First-principles data

wurtzite GaN | SCAN | computed energy band gap: 2.26 eV [experimental value: band gap 3.4 eV (bulk)]
diamond-cubic Ge in Fd-3m | HSE06 | G (polycrystalline average): 56.1 GPa | E_iso: 134 GPa | ν_iso: 0.195 | elastic stiffness constant C11: 128 GPa | elastic stiffness constant C12: 45.5 GPa | elastic stiffness constant C13: 45.5 GPa [experimental value: shear modulus 54.5 GPa (isotropic aggregate from single-crystal elastic constants), Young's modulus 130 GPa, Poisson's ratio 0.207 (isotropic average of measured elastic constants), C11 129 GPa (cubic, single crystal, 298 K), C12 48.26 GPa (diamond, single crystal, 298 K, adiabatic)]
zinc-blende InP in F-43m | revPBE | P-wave velocity: 4.64 km s⁻¹ | transverse acoustic velocity: 2.62 km s⁻¹ | Debye temperature (ΘD): 287 K [experimental value: longitudinal speed of sound 5.13 km/s (zincblende, 300 K), transverse speed of sound 3.1 km/s (zincblende, 300 K), Debye temperature 321 K (zincblende, 300 K)]
alabandite (MnS) | RPBE | computed energy band gap: 1.03 eV
Fe4O5 in Cmcm | revTPSS | magnetization M: 0.47 μB/atom
wurtzite-derived BeSiN2 | OFR2 | B0: 224 GPa
CdSb in No. 61 | RPBE | volume: 31.6 Å³ per atom [experimental value: volume 28.46 Å³/atom (diffraction)]
B2 RhAl | r²SCANh | formation energy from the elements: -1.30 eV atom⁻¹ [experimental value: formation enthalpy -212.7 kJ/mol (powder, direct synthesis calorimetry)]